First-principles data

crystal	space group	case	experimental value	theory	atomic volume [Å3/atom]
TiPtO4	I41md	-	-	r2SCAN meta-GGA	10.7
PtPdSe4	#12	-	-	r2SCAN+D3(BJ)	20.2
SrSnSe2	#123	-	-	DFT-LDA	27.5
RuGe2	C2/m	-	-	DFT-LDA	15.2
In2Al3PAs4	I-4m2	at 2 GPa	-	GGA-PBEsol	23.6
AsPO2F2	#1	-	-	r2SCAN+D3(BJ)	15.3
HfNb2C2	Immm	-	-	SOGGA	13.5
D03 Fe3Si	-	uniaxially strained by -1.2% along [110]	unstrained Fe3Si (Fm-3m): volume = 11.24 Å³/atom (diffraction)	MACE-MPA-0 (machine-learned potential)	11.1